Computed values

At the r2SCAN with HSE06 band edges level, Ga at the Ge position in monoclinic GeTa₂O₆ (space group Cc) shows a unpaired electrons (charge +1) of 0.00, a unpaired electrons (charge 0) of 1 and a unpaired electrons (charge -1) of 0.00. According to DFT-HSE06, C at the Ga position complexed with a N-site vacancy in gallium nitride (GaN) (remark: C_Ga–v_N can rearrange into a lower defect) has a binding energy (positive if they attract) (Fermi level at the valence band's top) of 1.01 eV, a binding energy (positive if they attract) (Fermi level at mid-gap) of 1.06 eV, a binding energy (positive if they attract) (Fermi level at the conduction band's bottom) of 1.85 eV and a binding energy (positive if they attract) (between neutral defects) of 1.85 eV. According to DFT-HSE06, the (110) surface plane of aluminum arsenide (AlAs) (top layer AlAs, then AlAs, from the bulk band edges) has an ionization potential of 5.78 eV. In the lab, AlAs (F-43m) shows an ionisation energy of 6 eV. According to DFT-HSE06, MgCr2F12 (space group P-1) has a computed layer band gap of 2.79 eV. According to DFT-HSE06, interstitial La in La2TiO5 (space group Pnma) (remark: further charges may be stable) has a transition level above valence band (+3/+1) of 3.90 eV and a transition level below conduction band (+3/+1) of 1.23 eV. According to r2SCAN+rVV10, triclinic C₁₀H₁₄Cd₂Cl₄CuN₄O₈ (space group P1̄) has a volume of 11.9 Å³ per atom. Measurements on it find a volume of 12.39 Å³/atom (190 K, diffraction). According to DFT-r2SCAN, the (110) surface plane of tetragonal barium lanthanum palladium oxide (BaLa₂PdO₅) (space group P4/mbm) (top layer half a plane of Ba₂O₂, then La) has an outer atoms move out from slab middle (Ba) of -0.20 Å and an outer atoms move out from slab middle (O) of 0.02 Å. According to r2SCAN+rVV10, the (110) surface plane of orthorhombic palladium telluride (PdTe₂) (space group Cmce) (top layer Te, then Pd) has a tensile surface stress averaged over directions of 0.6 N/m. At the r2SCAN+rVV10 level, triclinic lead lanthanum oxide (Pb₄La₂O₇) (space group P1̄) shows a layer thickness between outermost nuclei of 6.70 Å, a layer spacing in the crystal of 9.68 Å and a shortest contact between layers of 3.48 Å. At the DFT-r2SCAN level, tetragonal intermetallic Y₁₄ScIn(001) surface (space group P4/mmm) (top layer 4 Y, then 4 Y and 4 Y) shows a work function of 3.23 eV. According to r2SCAN+rVV10, the (110) surface plane of orthorhombic hafnium selenide (HfSe₃) (space group Cmcm) (top layer Se, then Hf) has a surface energy of 0.38 J/m². According to r2SCAN+rVV10 with HSE06 band edges, an As-site vacancy in trigonal strontium magnesium arsenide (SrMg₂As₂) (space group P3̄m1) (remark: further charges may be stable) has a unpaired electrons (charge +2) of 1 and a unpaired electrons (charge +1) of 0.00. At the r2SCAN+U level, the (110) surface of CaNiSi2O6 (space group C2/c) (ending in O (out of SiO2) over SiO (out of SiO2) and O, from the bulk band edges) shows an electron affinity of 3.27 eV. According to DFT-r2SCAN, a neutral Ta-site vacancy in cubic tantalum aluminum carbide (Ta₃Al₂C) (space group P4₁32) (Ta-rich limit) has a unrelaxed formation energy of 4.03 eV and a change of net moment of 0.0 μB. At the r2SCAN+rVV10 with HSE06 band edges level, S at the Se position in triclinic indium selenide (InSe₃) (space group P1) (Wyck. 1a, frac. coords. 0.56 0.9 0.86) (remark: further charges may be stable) shows a transition level above valence band (+1/0) of 0.08 eV, a transition level below conduction band (+1/0) of 1.32 eV, a transition level above valence band (0/-2) of 1.39 eV and a transition level below conduction band (0/-2) of 0.01 eV. According to DFT-HSE06, Al on Zn's site in MgZn3Se4 (space group P-43m) has a transition level above valence band (+1/0) of 2.61 eV and a transition level below conduction band (+1/0) of 0.03 eV.